Computed values

According to an estimate of Eu²⁺'s light (r²SCAN+U ΔSCF and a learned potential's force constants), SrCa<sub>2</sub>(OH)F<sub>5</sub> (R-3m, No. 166) has an estimated Eu²⁺ Stokes shift of 0.76 eV and an estimated Eu²⁺ emission bandwidth at 300 K of 362 meV.